Calculations on monoclinic Br1 Cl1 H1 Tl1 (space group Cm) with HISS yield a calculated direct band gap of 5.011 eV. Calculations on a (100) slab of orthorhombic Si1 Sn1 (space group Pnnm) (12.0 Å film, hydrogen-capped) with PBEsol yield a calculated direct band gap of 1.071 eV. Calculations on a (010) slab of monoclinic Ga1 In4 P1 Sb4 (space group Cm) (4.5 Å film) with HISS yield a calculated direct band gap of 2.128 eV. Calculations on a (110) slab of orthorhombic As1 Co1 O4 (space group Imma) (6.0 Å film) with HSE12 yield a calculated direct band gap of 4.261 eV. With HSE06, we obtain for a (11-20) slab of trigonal Cs2 F6 Pb1 (space group P-3m1) (9.6 Å film) a calculated direct band gap of 5.608 eV. Calculations on monoclinic As1 Cs1 Zn1 (space group C2/m) with HSE12s yield a calculated direct band gap of 1.707 eV. Calculations on a (110) slab of tetragonal Hg2 Se1 Te1 (space group I-42d) (9.0 Å film) with HSE06 yield a calculated direct band gap of 1.317 eV. Calculations on a sheet of GaAlSeS (space group P-3m1) (4 layers) with r²SCAN+D3(BJ) yield a calculated direct band gap of 2.505 eV. Calculations on a (001) slab of monoclinic B1 Ba1 Cu1 Se3 (space group C2/m) (21.2 Å film) with HISS+SOC yield a calculated direct band gap of 2.170 eV. Calculations on a sheet of NbSe2Cl2 (space group P-1) (2 layers) with HSE12 yield a calculated direct band gap of 2.386 eV. With r²SCAN+D4, we obtain for KLiMgO2 (space group C2/m) a calculated direct band gap of 4.360 eV. With HSE06, we obtain for a (11-20) slab of rhombohedral Cd1 Hg1 O2 (space group R-3m) (3.5 Å film) a calculated direct band gap of 3.408 eV. Calculations on a (11-20) slab of rhombohedral Au1 Cs1 F6 (space group R-3m) (16.1 Å film) with r²SCAN+rVV10 yield a calculated direct band gap of 2.851 eV. Calculations on a (11-20) slab of trigonal In2 Se1 (space group P-3m1) (8.1 Å film) with HSE06 (remark: doubtful) yield a calculated direct band gap of 0.414 eV. With HSE06+D3(BJ), we obtain for an isolated sheet of trigonal I7 Nb3 Te1 (space group P3m1) (3 layers) (remark: doubtful: the gap is so narrow that the bands may be crossed or inverted) a calculated direct band gap of 0.105 eV. Calculations on a (110) slab of tetragonal Bi2 Sn1 Zn1 (space group I-42d) (9.1 Å film) with HSE12s yield a calculated direct band gap of 0.654 eV. Calculations on a (11-20) slab of rhombohedral Ca1 La1 P1 Te1 (space group R3m) (10.8 Å film) with HSE06 yield a calculated direct band gap of 1.288 eV. Calculations on a (11-20) slab of trigonal Ba1 Cl6 In1 Li1 (space group P312) (9.9 Å film) with HSE06 yield a calculated direct band gap of 4.602 eV. Calculations on a sheet of BiSbSe2Te (space group P21/m) (1 layer) with HISS+SOC yield a calculated direct band gap of 1.241 eV. When bulk BiSbSe2Te (alloy, R-3m) is measured, the band gap is 0.16 eV (300 K, onset of infrared transmittance). With GW (G0W0 from r²SCAN), we obtain for a (100) slab of tetragonal K1 Li2 Sb1 Se4 (space group I-42m) (3.5 Å film) a calculated direct band gap of 5.150 eV. Calculations on an isolated sheet of rhombohedral In2 S2 Se1 (space group R-3m) (2 layers) with r²SCAN+D4 (remark: doubtful: the cells may differ in a second way, such as a distortion that only some of them made, so their differences needn't come from the stated change) yield a calculated direct band gap of 1.468 eV. With r²SCAN+D3(BJ)-ATM, we obtain for a (11-20) slab of trigonal Be1 H1 Sb1 Sr1 (space group P3m1) (4.2 Å film) a calculated direct band gap of 1.942 eV. With rVV10, we obtain for orthorhombic Ga2 S3 (space group Cmc2_1) a calculated direct band gap of 1.230 eV. Experimentally, Ga2 S3 (Cc) has a band gap of 2.8 eV. Calculations on tetragonal Br5 In1 Tl4 (space group I4/m) with HSE12s+SOC yield a calculated direct band gap of 2.324 eV. Calculations on orthorhombic In1 N6 Sc2 Y3 (space group Cmmm) with vdW-DF-cx yield a calculated direct band gap of 0.532 eV. With r²SCAN, we obtain for a (11-20) slab of trigonal As1 Be1 H1 Sr1 (space group P3m1) (4.0 Å film) a calculated direct band gap of 2.183 eV. Calculations on RhGeTe (space group Pbca) with LDA yield a calculated direct band gap of 0.357 eV. With HSE06+D3(BJ), we obtain for GaSe (space group C2/m) a calculated direct band gap of 2.162 eV. Experiment gives GaSe (phase not stated) a smallest direct gap of 2.02 eV (single crystal, 298 K). With HISS+SOC, we obtain for a (100) slab of orthorhombic Cd1 Hg2 Se1 Te2 (space group Cmc2_1) (20.2 Å film) a calculated direct band gap of 1.090 eV. With LDA, we obtain for rhombohedral As2 Li4 Sr1 (space group R-3m) a calculated direct band gap of 1.501 eV. With HSE06, we obtain for a (110) slab of tetragonal Mg1 S2 Zn1 (space group I-42d) (7.8 Å film) a calculated direct band gap of 4.019 eV. Calculations on the (10-10) surface of Pb2Sn4S3Se3 (space group P-3m1) (7.2 Å film) with LDA yield a calculated direct band gap of 0.591 eV.